DFT-r2SCAN gives Bi1 Cs1 P2 Se6 (Pc, #7) a density ρ of 4.46 g/cm^3, a formation energy with respect to competing phases of 46 meV/atom and an E_coh per atom of 2.96 eV per atom.
Measurements on B12 Lu1 (Fm-3m) find a plasma energy of 4.9 eV (fit to optical spectra). r2SCAN, from the Fermi surface predicts that B12 Lu1 (Fm3̄m, #225) has a mean plasma energy ħω_p of 5.42 eV.
Experimentally, MgIn (P4/mmm) has a volume of 23.03 Å³/atom (diffraction). DFT-r2SCAN gives L10 MgIn a mean atomic volume of 23 Å3/atom.
DFT-PBEsol gives Mg2 Pt1 Rh1 (Fm3̄m, #225) a calculated band gap of 0.0 eV.
DFT-r2SCAN predicts that Al1 Tc1 Zr2 (P4/mmm, #123) has a ρ(300 K) of 23 μΩ·cm.
DFT-HSE06 predicts that O3 Rb2 Zr1 (Cmcm, #63) has a calculated smallest direct band-gap energy Eg,dir of 5.24 eV.
DFT-r2SCAN gives Al1 Se2 Tl1 (I4/mcm, #140) an E_form of -0.9 eV per atom.
As measured, Al2 Mg1 S4 (Pnma) has a band gap of 4.14 eV (single crystal, 300 K, optical energy gap). r2SCAN+rVV10 gives Al2 Mg1 S4 (C2/m, #12) a calculated smallest direct band-gap energy Eg,dir of 3.31 eV.
DFT-r2SCAN gives Ni2 Sb2 Y1 (P4/nmm, #129) a mean atomic volume of 19 Å3/atom.
DFT-r2SCAN predicts that Br1 Rh1 Se1 (P6₃mc, #186) has a calculated Kane energy at the minimum direct band gap of 0.50 eV.
phonons alone in r2SCAN, at 300 K predicts that Ac4 As3 Br1 (Pm3̄m, #221) has an electron MFP at 300 K from r²SCAN of 8.8 nm.
In experiments on F3 La1 (P-3c1), the band gap is 9.7 eV. DFT-HSE06 predicts that F3 La1 (P6₃/mmc, #194) has a calculated smallest direct band-gap energy Eg,dir of 9.47 eV.